Formula  Symmetry  Theory  Remark  Energy of formation [eV per atom]  experiment
HfSi₃V₂  Cmmm, No. 65  GGA-PBEsol  -  -0.4  -
calcium oxide  -  GGA-PBEsol  -  -3.1  formation enthalpy -635.09 kJ/mol (lime, 298 K, calorimetry)
B₂CoNi₃  Fmm2, No. 42  GGA-PBE  -  -0.2  -
sodium iodide  P6₃/mmc, No. 194  LDA  doubtful: it includes the strain energy of another functional's geometry  -1.5  NaI (Fm-3m): formation enthalpy -287.7 kJ/mol (compiled standard enthalpy)